RuCu4Au4 (No. 139) / SevenNet-l3i5 (machine-learned potential) (remark: doubtful: it relaxed to a cell whose proportions differ from the given one's by over 8%) / atomic volume: 15 Å^3/atom
CsHgNO3Cl2 (No. 194), -0.5% equibiaxial strain in (10-10) / mTASK / calculated band gap: 4.4 eV; vs measured: unstrained CsHgNO3Cl2 (P63/mmc): band gap = 3.1 eV
GeP2O6F2 (No. 147) / mBEEF / electron effective mass m*: 0.79 m_0
Cr3Ti4 (I4/mmm) / optPBE-vdW (remark: doubtful: it includes the strain energy of another functional's geometry) / E_form: 0.1 eV atom⁻¹
Y4Hf3Zr3O18 (Cm), at 2.5 GPa / r2SCAN meta-GGA / a: 16.68 Å / b-axis lattice constant: 5.819 Å / cell length c: 9.917 Å / density: 6.215 g/cm^3 / mean NN distance: 2.081 Å / shortest bond length from O to its first coordination sphere: 1.988 Å
Rh7Ag (No. 225), -2.4% equibiaxial strain in (001) / r2SCAN meta-GGA / atomic volume: 14 Å^3/atom
FeNi3Pt4 (No. 139) / SevenNet-l3i5 (machine-learned potential) / E_form: -0.2 eV atom⁻¹
Ba3Sc2Bi4 (C2/m), -1.5% biaxial strain in the (100) plane / DFT (PBEsol) / atomic volume: 37 Å^3/atom